First-principles data

formula	space group	method	result	experimental value
GaPSe2S2(1 0 -1)	C2, no. 5	r2SCAN+rVV10	ionization potential (semilocal DFT) 6.23 eV; semilocal EA 4.34 eV	-
Sr15Cu8CdO24 (strontium copper cadmium oxide)	C2, no. 5	hybrid DFT (HSE06)	calculated E_g 3.10 eV	-
half-Heusler PtYbSb	-	hybrid DFT (HSE06)	calculated min. direct gap 0.19 eV	-
NbMo2O6	P42/mnm	DFT (r2SCAN)	elongation of the Wulff polyhedron 1.29; ECS flatness 1; area fraction of the dominant facet family in the Wulff shape 42 %; area-weighted mean surface energy from the Wulff construction 1.26 J/m^2; formation energy at a particle size of 5 nm -2.183 eV per atom; Wulff shape sphericity Ψ 0.93	-
MnSb2O6	P-31m	DFT (r2SCAN)	calculated E_g 1.41 eV	MnSb2O6 (P321): band gap = 1.78 eV (nanostructure, photoacoustic spectroscopy)
ScZr3N (scandium zirconium nitride)	Pm-3m, no. 221	DFT (r2SCAN)	crystal density 5.80 g/cm³; signed distance to the hull of all other phases (positive above) 105 meV atom⁻¹; cohesive energy per atom 5.95 eV per atom; N(E_F) 0.89 per eV per atom	-
Sc15TaW16N48	P1	DFT (r2SCAN)	formation enthalpy -1.08 eV per atom	-
Y3U2O10 (yttrium uranium oxide)	C2/m, no. 12	DFT (r2SCAN)	crystal density 7.95 g/cm³; signed distance to the hull of all other phases (positive above) 2 meV atom⁻¹; cohesive energy per atom 7.20 eV per atom	-